DFT results

Q: What does r²SCAN give for ZrGa₃ in I4/mmm?
A: The average volume per atom is 17.2 Å^3/atom.
Experimentally, ZrGa3 (I4/mmm) has a volume of 17.21 Å³/atom (diffraction).

Task: estimate the r²SCAN result for Hf4Ga2N in P4/mmm.
Answer: average volume per atom 17.1 Å^3/atom

Task: estimate the r²SCAN result for Ba₂TiSnO₆ in Amm2.
Answer: average volume per atom 13.6 Å^3/atom

Task: estimate the r²SCAN result for MnTi₃N₄ in R3̄m.
Answer: average volume per atom 9.7 Å^3/atom

Q: What does r²SCAN give for Ti₄GaC₃ in P6₃/mmc?
A: The average volume per atom is 11.9 Å^3/atom.

Q: What does LDA give for TmNi2OsBe2 in Cmmm?
A: The average volume per atom is 12.1 Å^3/atom.

Q: What does r²SCAN give for Lu₂Hf₄Ga₃C₃ in Cmcm?
A: The average volume per atom is 16.9 Å^3/atom.

Task: estimate the r²SCAN result for Ti₆SnC₃ in P6₃/mmc.
Answer: average volume per atom 13.9 Å^3/atom

Task: estimate the r²SCAN result for Nd₂PtSi₃ in P6₂22.
Answer: average volume per atom 21.0 Å^3/atom

Task: estimate the PBEsol result for LiHf₂Rh in Fm3̄m.
Answer: average volume per atom 16.9 Å^3/atom

Task: estimate the r²SCAN result for LiHf₃Re₂ in P4/mmm.
Answer: average volume per atom 18.7 Å^3/atom

Q: What does r²SCAN give for Pd₄InSn in Pmc2₁?
A: The average volume per atom is 16.6 Å^3/atom.